First-principles data

formula & space group & case & method & remark & result & experiment \\
\hline
skutterudite Ru$_4$PrP$_{12}$ & - & - & revPBE+D3 & - & unit cell dimension a 7.969 Å & a = 8.042 Å (filled skutterudite, 300 K, synchrotron diffraction) \\
RuO$_2$ & No. 136 & - & MS2 & - & formation enthalpy -1.2 eV/atom & formation enthalpy = -305 kJ/mol, or -1.054 eV/atom \\
garnet-type Al$_2$Co$_3$Si$_3$O$_{12}$ & - & - & r2SCAN+rVV10 & in its own antiferromagnetic order & magnetic moment per atom 0.0 μB per atom & - \\
ZrSe3 & P21/m & - & DFT (PBE) & - & unit cell dimension a 5.482 Å; length of lattice vector b 3.781 Å; cell parameter along the c axis 10.330 Å; crystallographic angle β 96.90 ° & a = 5.411, b = 3.749, c = 9.44 Å (on the paper's own axes) \\
tetragonal InTlTe$_2$ & No. 140 & r2SCAN+rVV10 optimized structure & LC-ωPBE & - & calculated electronic band gap 4.9 eV & band gap = 0.86 eV (indirect) \\
FeCuS$_2$ & No. 122 & - & PBE0 & - & unit cell dimension a 5.325 Å; cell parameter along the c axis 10.508 Å & a = 5.29 Å (chalcopyrite, 298 K) \\
CoZr$_2$ & No. 140 & - & DFT (PBE) & - & formation enthalpy -0.3 eV/atom & formation enthalpy = -79.19 kJ/mol, or -0.2736 eV/atom (298 K, direct synthesis calorimetry) \\
P$_2$Se$_5$ & No. 14 & - & MS2 & - & calculated electronic band gap 1.8 eV & - \\
tetragonal Nb$_5$Ge$_3$ & - & - & rVV10 & - & unit cell dimension a 10.279 Å; cell parameter along the c axis 5.206 Å & a = 10.146, c = 5.136 Å (W5Si3 type) \\
SnMgSrSe$_4$ & No. 43 & - & HSEsol & - & calculated minimum direct energy gap 2.83 eV & - \\
Cr$_2$O$_3$ & No. 167 & - & r2SCAN meta-GGA & - & spin moment per Cr atom 2.35 μ_B & ordered moment = 2.8 μB (corundum, for Cr, neutron diffraction) \\
CsCl-type TlBr & Pm-3m & - & r2SCAN meta-GGA & - & K$_0$ 25 GPa & bulk modulus = 22.4 GPa (CsCl type, 300 K, adiabatic) \\
Mn$_2$CaO$_4$ & No. 57 & - & r2SCAN+D3 & in its own antiferromagnetic order & magnetic moment per atom 0.0 μB per atom & - \\
Ga$_2$Na$_2$GeS$_6$ & No. 43 & geometry optimized with r2SCAN & HSE06 with spin-orbit coupling & - & calculated minimum direct energy gap 3.86 eV & band gap = 3.1 eV (orthorhombic) \\
In4(P2S6)3 & P21/c & - & r2SCAN+rVV10 & - & crystal cohesive energy 3.61 eV/atom & - \\
KCN & Pmmn & - & BEEF-vdW, Reuss's bound, as under hydrostatic pressure & - & K$_0$ 16 GPa & KCN (NaCl type, Fm-3m): bulk modulus = 14.3 GPa \\